ZnGeN2 (P3m1)
functional: PBE
crystal density: 5.750 g cm⁻³
average nearest-neighbour interatomic distance: 1.894 Å
lattice constant a: 3.214 Å
lattice parameter c: 5.358 Å

wurtzite LiBr
functional: PBEsol
crystal density: 2.943 g cm⁻³
average nearest-neighbour interatomic distance: 2.514 Å
lattice constant a: 4.138 Å
lattice parameter c: 6.609 Å
average Br-site bond length (4 nearest neighbors): 2.516 Å
experiment: LiBr (cubic, Fm-3m): density 3.46 g/cm³ (298 K)

Li2BiNbO6 (Amm2)
functional: PBEsol
crystal density: 4.599 g cm⁻³
average nearest-neighbour interatomic distance: 1.926 Å
lattice constant a: 5.833 Å
b lattice parameter: 6.688 Å
lattice parameter c: 7.622 Å
average Bi-site bond length (5 nearest neighbors): 2.081 Å

MgSnN2 (P3m1)
functional: PBEsol
crystal density: 5.058 g cm⁻³
average nearest-neighbour interatomic distance: 2.046 Å
lattice constant a: 3.420 Å
lattice parameter c: 5.543 Å
mean distance between the Sn site and its first-shell neighbors: 1.994 Å

ordered Hf0.5Zr0.5Se2 (P4/mmm)
functional: PBE
crystal density: 6.840 g cm⁻³
average nearest-neighbour interatomic distance: 2.843 Å
lattice constant a: 4.650 Å
lattice parameter c: 6.575 Å
average Zr-site bond length (8 nearest neighbors): 2.855 Å

H2CdSnO4 (Pm)
functional: PBEsol
crystal density: 6.151 g cm⁻³
average nearest-neighbour interatomic distance: 1.425 Å
lattice constant a: 4.625 Å
b lattice parameter: 3.257 Å
lattice parameter c: 5.329 Å
β (conventional cell): 92.40 degrees

NaPtInPb (F-43m)
functional: PBEsol
crystal density: 11.05 g cm⁻³
average nearest-neighbour interatomic distance: 2.976 Å
lattice constant a: 6.873 Å
average Na-site bond length (8 nearest neighbors): 2.976 Å

SbNbS4 (P3m1)
functional: PBE+D3(BJ)
crystal density: 4.580 g cm⁻³
average nearest-neighbour interatomic distance: 2.547 Å
lattice constant a: 3.495 Å
lattice parameter c: 11.75 Å
average Nb-site bond length (6 nearest neighbors): 2.501 Å

BaPb2Sn3O9 (P4/mmm)
functional: PBE
crystal density: 8.235 g cm⁻³
average nearest-neighbour interatomic distance: 2.233 Å
lattice constant a: 4.136 Å
lattice parameter c: 12.40 Å
average Pb-site bond length (12 nearest neighbors): 2.917 Å

CdSnTe2 (P4mm)
functional: rev-vdW-DF2
crystal density: 6.440 g cm⁻³
average nearest-neighbour interatomic distance: 2.986 Å
lattice constant a: 5.573 Å
lattice parameter c: 4.037 Å
average Te-site bond length (4 nearest neighbors): 3.044 Å

β-FeB
functional: PBEsol
crystal density: 7.087 g cm⁻³
average nearest-neighbour interatomic distance: 1.958 Å
lattice constant a: 5.350 Å
b lattice parameter: 2.942 Å
lattice parameter c: 3.969 Å
average Fe-site bond length (7 nearest neighbors): 2.128 Å
experiment: density 6.75 g/cm³, a = 5.505 Å (powder XRD, on the paper's own axes)

Mg2TiB6 (Cmmm)
functional: PBEsol
crystal density: 3.301 g cm⁻³
average nearest-neighbour interatomic distance: 1.972 Å
lattice constant a: 3.054 Å
b lattice parameter: 15.86 Å
lattice parameter c: 3.352 Å
average Ti-site bond length (12 nearest neighbors): 2.423 Å

Rb2HgCrF6 (Fm-3m)
functional: PBE
remark: doubtful
crystal density: 4.358 g cm⁻³
lattice constant a: 9.357 Å
average Hg-site bond length (6 nearest neighbors): 2.806 Å

ordered ReS1.5Se0.5 (P3m1)
functional: PBE+D3(BJ)
crystal density: 8.767 g cm⁻³
average nearest-neighbour interatomic distance: 2.413 Å
lattice constant a: 3.138 Å
lattice parameter c: 12.16 Å
average Re-site bond length (6 nearest neighbors): 2.433 Å

ZrMoSTe3 (P3m1)
functional: rev-vdW-DF2
crystal density: 6.474 g cm⁻³
average nearest-neighbour interatomic distance: 2.709 Å
lattice constant a: 3.630 Å
lattice parameter c: 13.53 Å
average Zr-site bond length (3 nearest neighbors): 2.541 Å

Sn2CS2 (I4/mmm)
functional: r2SCAN+D3(BJ)
crystal density: 5.792 g cm⁻³
average nearest-neighbour interatomic distance: 2.392 Å
lattice constant a: 4.775 Å
lattice parameter c: 7.885 Å
average Sn-site bond length (2 nearest neighbors): 2.387 Å